Q: What does DFT-PBEsol give for Cr2MoVC2 (Pm)?
A: The volume per atom is 10.5 A^3/atom.

Task: estimate the HSE12 result for NiAg8 (I4/mmm) (+3% biaxial strain parallel to (001)).
Answer: volume per atom 17.1 A^3/atom

Q: What does DFT (LDA) give for Ta4Ge3P (R-3m)?
A: The theoretical E_gap is 0.00 eV.

Q: What does PET-OMAD-S+D3(BJ) (machine-learned potential) give for CH7N7O4 (Pc) (-3% biaxial strain in the (001) plane)?
A: The volume per atom is 8.8 A^3/atom.
As measured, unstrained CH7N7O4 (Pc) has a volume of 9.59 Å³/atom (293 K, diffraction).

Q: What does r²SCAN+D4 give for In6TeSe2S3 (P3m1)?
A: The volume per atom is 29.1 A^3/atom.

Task: estimate the vdW-DF-C09 result for CaRb2Se2O8 (R-3m) (-1.5% biaxial strain parallel to (0001)).
Answer: electron effective mass m* 0.49 m0

Task: estimate the DFT-r2SCAN result for gallium (R-3m) (-0.75% biaxial strain parallel to (0001)).
Answer: perpendicular strain ε_⊥ along the (0001) normal 0.310 %

Q: What does v2-sregTM give for Ni3Pd2Mn2 (C2/m)?
A: The net magnetic moment μ is 1.43 μ_B/atom.

Q: What does DFT-r2SCAN give for TiRu2MoN4 (P-3m1) (at 3 GPa)?
A: The DOS within ~0.2 eV of E_F is 0.800 states/eV per atom.

Task: estimate the DFT-r2SCAN result for Al2Ga5N7 (Imm2) (Imm2 ordering, 48% unlike pairs).
Answer: theoretical minimum direct energy gap 2.756 eV

Task: estimate the r²SCAN+rVV10 result for TiRuBr6 (P-31m) (+1% biaxial strain in the (0001) plane).
Answer: E(ε) − E(0) 0.291 meV/atom and mean biaxial stress (tension positive) 0.291 GPa

Task: estimate the r²SCAN+rVV10 result for Al4Ge4Te3S (Pm).
Answer: hole effective mass m_h* harmonically averaged over directions 0.415 m0

Task: estimate the LDA+U result for NiBaO2 (P3121) (UUD spin structure).
Answer: largest local spin magnetic moment μ_spin 1.536 Bohr magnetons

Task: estimate the LAK result for BiTi2Sb3 (Fmm2).
Answer: DOS within ~0.2 eV of E_F 0.305 states/eV per atom

Q: What does r²SCAN+D3(BJ) give for niobium pentafluoride (P4/n) (pressurized to 3 GPa)?
A: The theoretical E_gap is 5.39 eV.

Q: What does r²SCAN+SOC give for Nb3Zn2 (I4/mmm) (on the lattice of Nb3Au2)?
A: The DOS within ~0.2 eV of E_F is 0.764 states/eV per atom.